r²SCAN+rVV10 gives CaSnTe2 (calcium tin telluride) (R-3m, rhombohedral) a calculated band-gap energy of 1.32 eV.

r2SCAN gives ScH3 (scandium hydride) (Pm-3n, cubic) an atomic volume of 6.9 Å^3/atom.

r²SCAN+rVV10 gives OsPdAs4 (Fdd2) a heat of formation of -0.30 eV atom⁻¹.

r2SCAN predicts that Na2FeInO4 (sodium iron indium oxide) (Pmm2, orthorhombic) has a heat of formation of -1.68 eV atom⁻¹.

r²SCAN+rVV10 predicts that La3Ge2Br2Cl (C2/m, monoclinic) (non-spin-polarized) has a calculated density of 5.38 g cm⁻³, a cohesive energy per atom of 4.87 eV atom⁻¹ and a density of states at the Fermi energy of 0.306 per eV per atom.

r2SCAN predicts that BaZnO2 (Pnma) has a magnetization M of 0.00 μB per atom.

Boltzmann equation in r²SCAN gives PbGa2O4 (lead gallium oxide) (Ama2, orthorhombic) (temperature: 300) a κ_l,avg (300 K, phonon BTE, r2SCAN) of 1.24 W m⁻¹ K⁻¹.

a fit to the RPA's screening (on r²SCAN's bands) gives Ag2SiP2 (I-42d, tetragonal) a screening parameter μ of 1.32 Å⁻¹.

strained cells' stresses (r²SCAN) predicts that KTaN2 (potassium tantalum nitride) (Pna21, orthorhombic) (temperature: 300, bands: hse06, carriers: holes, doping: 19) has a longitudinal modulus used as AMSET input of 100 GPa.

r2SCAN predicts that ZrOSe (Pnma, orthorhombic) has a calculated density of 5.58 g cm⁻³, a decomposition energy ΔE_d (compound minus competing phases) of 40 meV atom⁻¹ and a cohesive energy per atom of 6.31 eV atom⁻¹.

r2SCAN predicts that HfMo2 (P63/mmc) has an atomic volume of 18.0 Å^3/atom. When HfMo2 (Fd-3m) is measured, the volume is 17.93 Å³/atom (diffraction).

r²SCAN+rVV10 gives Ba4PtSe3 (barium platinum selenide) (R-3m, rhombohedral) (remark: without LO-TO splitting) a highest Γ-point phonon frequency of 167 cm⁻¹.

r2SCAN gives Li2Ni4AlSi (lithium nickel aluminum silicide) (P4/mmm, tetragonal) a calculated density of 5.87 g cm⁻³, a decomposition energy ΔE_d (compound minus competing phases) of 4 meV atom⁻¹, a cohesive energy per atom of 4.18 eV atom⁻¹ and a density of states at the Fermi energy of 0.49 per eV per atom.

r2SCAN gives ZnIn3 intermetallic (R-3m, rhombohedral) a calculated density of 7.14 g cm⁻³, a cohesive energy per atom of 2.12 eV atom⁻¹ and a density of states at the Fermi energy of 0.37 per eV per atom.

PBEsol gives Ba2Ag3Cd intermetallic (Imm2, orthorhombic) a resistivity anisotropy ρ_max/ρ_min of 1.50, a phonon-limited resistivity along the most conductive direction at 300 K of 29.65 μΩ cm, a ρ(300 K) for 8 nm × 8 nm wire of 41.1 μΩ cm, a Drude relaxation time at 300 K of 8.5 fs, a PBEsol plasma energy of 4.07 eV and a phonon contribution to the electrical resistivity at 77 K (Ziman formula) of 8.00 μΩ cm.

PBEsol gives CaMgAg intermetallic (Pnma, orthorhombic) a heat of formation of -0.28 eV atom⁻¹.